{"formula": "MgCdSn2P2As2", "sg": "P1", "case": "+1.5% uniaxial strain along [100]", "xc": "HSEsol", "lowest optical phonon at the zone centre (negative if imaginary) [cm⁻¹]": 62.42}
{"formula": "Be4Se3O", "sg": "P-43m", "xc": "r²SCAN+D4", "volume [Å³ per atom]": 14.0}
{"formula": "InAl3P3Sb", "sg": "Pmm2", "xc": "DD-PBE0", "calculated smallest direct gap [eV]": 1.592}
{"formula": "LaScGeO5", "sg": "C2/c", "xc": "LDA", "hole mass (harmonic mean over directions) [m_e]": 1.082}
{"formula": "Rb2TeO3", "sg": "P321", "case": "biaxially strained by +1.5% in the (0001) plane, cell otherwise fixed", "xc": "r²SCAN", "energy relative to the unstrained cell [meV/atom]": 2.004, "mean in-plane stress, positive in tension [GPa]": 0.907}
{"formula": "Zr3Rh2PdAl3", "sg": "P-62m", "xc": "BLYP", "volume [Å³ per atom]": 18.2}
{"formula": "CdSnS2", "sg": "C2/m", "case": "-1.2% biaxial strain in the (001) plane", "xc": "r²SCAN", "remark": "doubtful: the gap is so narrow that the bands may be crossed or inverted", "calculated band gap [eV]": 0.12}
{"formula": "NaLiMgTe2", "sg": "P3m1", "xc": "r²SCAN", "energy of formation [eV per atom]": -1.15}
{"formula": "Ba2CaWO6", "sg": "C2/m", "case": "+2% [001] uniaxial strain", "xc": "r²SCAN", "volume [Å³ per atom]": 15.0, "experimental value": "unstrained Ba2CaWO6 (I4/m): volume 14.81 Å³/atom (diffraction)"}
{"formula": "Ba2GaSi3", "sg": "Pmm2", "xc": "r²SCAN", "calculated band gap [eV]": 0.00}
{"formula": "In2Ga2Se3Te", "sg": "Cm", "case": "(100)-plane biaxial strain: +2%", "xc": "rVV10", "energy relative to the unstrained cell [meV/atom]": 5.402, "mean in-plane stress, positive in tension [GPa]": 1.421}
{"formula": "NaAg3ZrSe4", "sg": "P-43m", "xc": "LDA", "energy of formation [eV per atom]": -0.66}
{"formula": "Si", "sg": "Ia-3", "case": "(001)-plane biaxial strain: -2%", "xc": "spline MEAM (force field)", "energy relative to the unstrained cell [meV/atom]": 11.79, "mean in-plane stress, positive in tension [GPa]": -5.327}
{"formula": "CoPt2Ni2", "sg": "I4mm", "xc": "EAM (force field)", "lowest optical phonon at the zone centre (negative if imaginary) [cm⁻¹]": 70.69}
{"formula": "PtSe2I6", "sg": "P-1", "case": "using the PtSe2Br6 cell parameters", "xc": "HSE06+D3(BJ)", "calculated smallest direct gap [eV]": 1.542}
{"formula": "CoTiNi2N", "sg": "P4/mmm", "case": "using the CoPtNi2N cell parameters", "xc": "MS0", "net moment [μB per atom]": 0.25}
{"formula": "Ti2MoCr", "sg": "Fm-3m", "xc": "GGA-PBEsol", "remark": "not the ground state", "elastic constant C12 [GPa]": 110.3, "elastic constant C44 [GPa]": 35.30, "largest spin moment on one atom [μB]": 1.594, "Poisson's ratio (Hill average)": 0.369, "longitudinal speed of sound in a polycrystal [km/s]": 5.434, "transverse speed of sound in a polycrystal [km/s]": 2.478}
{"formula": "TaPtSe3Te", "sg": "Cm", "xc": "LDA", "remark": "doubtful: the average over energy may be far from the value at the Fermi level itself, and can even change the other way", "density of states within about 0.2 eV of the Fermi level [states/eV per atom]": 0.559}
{"formula": "Sb3AsO4F4", "sg": "P1", "xc": "r²SCAN+D3(BJ)", "hole mass (harmonic mean over directions) [m_e]": 1.330}
{"formula": "La2HfN", "sg": "Immm", "xc": "GGA-PBEsol", "lowest optical phonon at the zone centre (negative if imaginary) [cm⁻¹]": 99.87}
{"formula": "CsGaSe2", "sg": "C2/c", "case": "P = 1 GPa", "xc": "GGA-PBEsol", "static permittivity": 8.6}
{"formula": "ZrWS4", "sg": "Cm", "xc": "rVV10", "volume [Å³ per atom]": 20.4}
{"formula": "ScNiC2", "sg": "Amm2", "case": "using the LaNiC2 cell parameters", "xc": "revTPSS", "density of states within about 0.2 eV of the Fermi level [states/eV per atom]": 0.406, "mean Fermi velocity [10⁵ m/s]": 3.108}
{"formula": "ScPt2Zn2Ga2", "sg": "R-3m", "xc": "PET-MAD-S 1.6 (machine-learned potential)", "remark": "without LO-TO splitting", "top optical phonon [cm⁻¹]": 250}
{"formula": "BaSrAsI", "sg": "R3m", "case": "-1.6% biaxial strain in the (11-20) plane", "xc": "GGA-PBEsol", "volume [Å³ per atom]": 36.7}
{"formula": "Mo3Rh", "sg": "Pm-3n", "case": "using the Nb3Rh cell parameters", "xc": "LAK", "calculated band gap [eV]": 0.00}
{"formula": "Pb2Ge3C", "sg": "Imm2", "xc": "GGA-PBEsol", "density of states within about 0.2 eV of the Fermi level [states/eV per atom]": 0.363}
{"formula": "BaHfPb2O6", "sg": "P4mm", "xc": "SevenNet-l3i5 (machine-learned potential)", "remark": "doubtful: it relaxed to a cell whose proportions differ from the given one's by over 8%", "energy of formation [eV per atom]": -2.11}
{"formula": "HfZrSe3Te", "sg": "P3m1", "xc": "r²SCAN+D3(BJ)", "lowest optical phonon at the zone centre (negative if imaginary) [cm⁻¹]": 21.69}
{"formula": "Ge2SSe2Te", "sg": "P3m1", "xc": "rVV10", "density of states within about 0.2 eV of the Fermi level [states/eV per atom]": 0.454}
{"formula": "SrPbNb2O8", "sg": "C2/m", "xc": "HSE12s", "remark": "without LO-TO splitting", "top optical phonon [cm⁻¹]": 948}
{"formula": "CoRuPd4Al6", "sg": "I4/mmm", "xc": "PBEsol+DMFT", "largest lasting moment of a d shell in the paramagnet [μB]": 0.095, "largest instantaneous moment of a d shell [μB]": 1.341, "mass enhancement of the quasiparticles": 1.080}